DFT results

PBE+D3(BJ) gives PtSnS4 (space group P3m1) (biaxially strained by -0.8% in the (0001) plane) an atomic volume of 20.4 Å³/atom.

DFT (PBEsol) gives Cd2Ti (space group P6_3/mmc) an atomic volume of 19.4 Å³/atom.

In experiments on RbCl (Fm-3m), the highest zone-centre phonon is 118 cm⁻¹ (film, far-infrared transmission). MS2 predicts that B1 rubidium chloride (remark: without LO-TO splitting) has a highest-frequency Γ mode without LO–TO splitting of 117 cm⁻¹.

In the lab, unstrained GeS0.5Se0.5 (alloy, Pnma) shows a band gap of 1.38 eV (polarised absorption and photoreflectance). rev-vdW-DF2 gives ordered GeS0.5Se0.5 (space group Pmn2_1) (biaxially strained by +2.4% in the (010) plane) a calculated bandgap energy of 1.12 eV.

r2SCAN meta-GGA predicts that ordered Ti0.75Zr0.25N (space group C2/m) has a mass density of 5.911 g cm⁻³, a mean nearest-neighbor separation of 2.112 Å, a cell length a of 10.16 Å, a cell length b of 3.064 Å, a c lattice constant of 5.332 Å and an angle between the a and c axes of the conventional cell of 99.95 deg.

r2SCAN+D3(BJ) gives ordered Hf0.8Zr0.2Se2 (space group P-3m1) (biaxially strained by -0.8% in the (0001) plane) a cell length a of 3.722 Å, a c lattice constant of 31.07 Å, a mass density of 7.104 g cm⁻³, a mean nearest-neighbor separation of 2.661 Å, a distance from selenium to the closest atom in its first coordination shell of 2.657 Å and a distance from Se to its farthest first-shell neighbor of 2.676 Å.

DFT (PBE) gives PbLi2O2 (space group C2/c) an atomic volume of 15.1 Å³/atom.

r2SCAN meta-GGA predicts that NbZrHfN3 (space group I4mm) has an atomic volume of 11.5 Å³/atom.

PET-OMAD-S+D3(BJ) (machine-learned potential) gives GaInNAs (space group P3m1) a lowest zone-centre optic mode frequency (negative when imaginary) of 24.58 cm⁻¹.

PBE0@PBE predicts that ordered In0.25Ga0.75Se0.75S0.25 (space group P3m1) has a calculated min. direct gap of 1.966 eV.

rev-vdW-DF2 predicts that ZnSnS2 (space group R3m) (cell parameters taken from SnZnSe2) has an electron effective mass m* of 0.41 m_0.

DFT-LDA predicts that HfZrAs4 (space group Pmn21) (+3% biaxial strain in the (100) plane) has a cell length a of 3.563 Å, a cell length b of 6.915 Å, a c lattice constant of 9.168 Å, a mass density of 8.371 g cm⁻³, a mean nearest-neighbor separation of 2.715 Å and a distance from zirconium to the closest atom in its first coordination shell of 2.798 Å.